a zinc-blende AlP(110) slab (F4̄3m) (5.8-Å-thick slab) was studied in HSE03, where its conduction band minimum below the vacuum level equals 4.98 eV. Within DFT (PBEsol), Ag_In (4-fold site) in Pt₃In₇ (Im3̄m) (substituted fraction x = 1/28) (remark: doubtful) is found to have a substitutional energy of 0.99 eV. a HfZrO₄(010) slab (Pmmn) (5.4-Å-thick slab) was studied in DFT (PBE), where its conduction band minimum below the vacuum level equals 2.28 eV. Within DFT (PBE), Va_Ta⁰ in ScTaO₄ (C2/c) (simulation box of 24 atoms) is found to have a mean radial shift ⟨Δr⟩ of the defect's first neighbours (negative if inward) of 0.306 Å and a greatest distance moved by any host atom of 0.358 Å. Within DFT (PBE), YLuO₃ (P3m1) is found to have a CBM effective mass of 0.46 m_e. A sheet of TaSnSe4 (P2/m) (1 layer) was studied in DFT-LDA, where its cleavage energy equals 0.35 J/m². A 2D form of C (Fmmm) (thickness of 3 layers) was studied in rVV10 (remark: doubtful), where its cleavage energy equals 0.49 J/m². Within PET-OMat-S+D3(BJ) (machine-learned potential), Sb_S⁰ (next to 2 Bi and 1 Sb) in a sheet of BiSb₃S₃Te₃ (pure-element reservoirs, 20-atom supercell) is found to have a ΔEf of 1.10 eV. A film, in (010) orientation, of Ag₂InSn (≈10-Å-thick layer with the outermost In substituted by Sb, indices in the ordered crystal's lattice basis) was studied in DFT (PBEsol) (remark: doubtful), where its density of electronic states g(E) within roughly 0.2 eV on either side of the Fermi level equals 0.344 states/eV per atom. A 2D form of 3R-WS₂ (thickness of 5 layers) was studied in r²SCAN+D3(BJ)-ATM (remark: doubtful), where its ionization potential equals 5.38 eV. Measurements on WS2 (R3m) find an ionisation energy of 5.74 eV (film, 1 layer). a PdNiSi₂(001) slab (P2₁/m) (11.7-Å-thick slab) was studied in DFT (PBE) (remark: doubtful: it includes the strain energy of another functional's geometry), where its surface energy equals 1.70 J/m². Within DFT (PBEsol), a neutral Zn vacancy in BaZn2P2 (I4/mmm) (25-atom cell) is found to have a mean radial shift ⟨Δr⟩ of the defect's first neighbours (negative if inward) of 0.050 Å and a greatest distance moved by any host atom of 0.157 Å. Within MACE-MPA-0 (machine-learned potential), a (112̄0)-oriented surface of moncheite (PtTe₂) (6.1-Å-thick slab) is found to have a surface energy of 0.60 J/m². Within rigid-ion Morse (force field), Zn₂SnGeO₆ (R3) is found to have a mean atomic volume of 10.4 Å3/atom. a HfIn(010) slab (Pnma) (8.2-Å-thick slab) was studied in DFT (PBE), where its density of electronic states g(E) within roughly 0.2 eV on either side of the Fermi level equals 1.039 states/eV per atom. Within r²SCAN+rVV10, a 2D form of CdI2-type FeBr₂ (thickness of 3 layers) is found to have a computed VBM–CBM gap of 0.00 eV.